First-principles data

Within DFT-r2SCAN, a film with its surfaces parallel to the (100) planes of Nb2C (about 11 Å thick) is found to have a calculated band gap of 0.00 eV.
As measured, Zn3MgO4 (alloy, P63mc) has a band gap of 3.83 eV (film, optical absorption). Within HSE06@PBE, the Zn3MgO4(11-20) surface [P3m1] (6.4 Å film) is found to have a calculated band gap of 3.62 eV.
Hf3ZrN4 [C2/m] was studied in DFT-PBEsol, where its calculated band gap equals 0.00 eV.
Within PBE0@PBE, In2AlGaO6 [Cm] is found to have a calculated band gap of 3.59 eV.
NaKGeAs2 [C2] was studied in HSE06@PBE, where its calculated band gap equals 1.36 eV.
Within PBE0@PBE, Cs2PdPt2S4 [C2/m] is found to have a calculated band gap of 3.00 eV.
In the lab, bulk ZnS (2H, P63mc) shows a band gap of 3.91 eV (2 K, gap at Gamma). the 2H-ZnS(10-10) surface (13.1 Å film) was studied in DFT (LDA), where its calculated band gap equals 2.21 eV.
TiZrSrBaO6 [Pmm2] was studied in GW (G₀W₀@PBE), where its calculated band gap equals 3.83 eV.
Within DFT (LDA), PbGeAs2 [Cm] is found to have a calculated band gap of 0.00 eV.
Within vdW-DF-cx, BiPt4Sb7 [R3] is found to have a calculated band gap of 0.00 eV.
A sheet of WMoTe4 [C2/m] (1 layer) was studied in HSE06@PBE, where its calculated band gap equals 1.61 eV.
MoGeSi [Cmmm] was studied in optB88-vdW, where its calculated band gap equals 0.00 eV.
Within DFT-PBE, Zn3O2S [Imm2] is found to have a calculated band gap of 0.49 eV.
Experimentally, bulk ZnSe (hexagonal, P63mc) has a band gap of 2.79 eV. the wurtzite ZnSe(10-10) surface [P63mc] (10.5 Å film) was studied in DFT-PBE, where its calculated band gap equals 1.64 eV.
Within PBE0@PBE, SnGeS2Se2 [C2] is found to have a calculated band gap of 3.19 eV.
In experiments on InTe (P63/mmc), the band gap is 2.1 eV (film, 1 layer, scanning tunnelling spectroscopy). A freestanding sheet of InTe [P-6m2] (1 layer) was studied in DFT (LDA), where its calculated band gap equals 1.70 eV.